Band gap: calculated and measured

CeNiSi2 (Cmcm): calculated: DFT (LDA) 0.00 eV; DFT (r2SCAN) 0.00 eV; DFT-PBEsol 0.00 eV | expt.: 0 eV (a metal, no gap)
YPtIn (P-62m): calculated: DFT (r2SCAN) 0.00 eV; DFT (LDA) 0.00 eV; DFT-PBEsol 0.00 eV | expt.: 0 eV (a metal, no gap)
K2Ti4O9 (C2/m): calculated: GW (G0W0 from r²SCAN) 5.33 eV; DFT (LDA) 3.19 eV; DFT (r2SCAN) 3.57 eV | expt.: 3.54 eV (optical absorption edge)
SbSBr (Pnma): calculated: PBE0 3.00 eV; DFT-PBE 1.67 eV; DFT-PBEsol 1.53 eV | expt.: 2.22 eV; 2.2 eV (single crystal, photoconductivity spectrum)
Sr2NiWO6 (I4/m): calculated: mBJ 3.21 eV; DFT-PBEsol 0.76 eV; hybrid DFT (HSE06) 4.31 eV | expt.: 3.3 eV (powder, UV-vis diffuse reflectance)
Remeika phase La3Ir4Sn13: calculated: DFT (r2SCAN) 0.00 eV | expt.: 0 eV (Pr3Rh4Sn13 type, cP40, a metal, no gap)
RbCd(CO3)F (P-6m2): calculated: DFT (r2SCAN) 2.43 eV; DFT-PBEsol 1.66 eV; DFT (LDA) 1.39 eV | expt.: 5.05 eV (optical gap, powder, diffuse reflectance)
Rb2BaMo2O8 (R-3m): calculated: GW (G0W0 from r²SCAN) 7.37 eV; r²SCAN+rVV10 4.92 eV; hybrid DFT (HSE06) 6.03 eV | expt.: 4.4 eV (optical gap, UV/Vis-NIR absorption edge)
IrS2 (Pnma): calculated: DFT (r2SCAN) 0.62 eV; hybrid DFT (HSE06) 1.13 eV; DFT-PBE 0.48 eV | expt.: 0.9 eV (optical gap, orthorhombic, polycrystal, p-type)
hexagonal Na3Sb: calculated: DFT (r2SCAN) 0.99 eV; PBE0 1.55 eV; GW (G0W0 from PBEsol) 0.99 eV | expt.: 1.1 eV (hexagonal, n-type photocathode)
CeBe13 (Fm-3c): calculated: DFT (r2SCAN) 0.00 eV | expt.: 0 eV (a metal, no gap)
LaIrP (I41md): calculated: DFT (LDA) 0.00 eV; DFT-PBE 0.00 eV; DFT-PBEsol 0.00 eV | expt.: 0 eV (a metal, no gap)
V3B2 (P4/mbm): calculated: DFT (LDA) 0.00 eV; DFT (r2SCAN) 0.00 eV; DFT-PBEsol 0.00 eV | expt.: 0 eV (metallic, no gap)
Yb (Fm-3m): calculated: DFT (r2SCAN) 0.00 eV; LDA (VWN) 0.00 eV | expt.: 0 eV (a metal, no gap)
Na2MoO4 (Fd-3m): calculated: PBE0 6.92 eV; DFT (LDA) 4.50 eV; hybrid DFT (HSE06) 5.98 eV | expt.: 4.57 eV (optical gap, absorption edge from [F(R)hv]^2 plot, UV-Vis diffuse reflectance)
Ba3Ir4Ge16 (I4/mmm): calculated: r²SCAN+rVV10 0.00 eV; DFT (r2SCAN) 0.00 eV | expt.: 0 eV (a metal, no gap)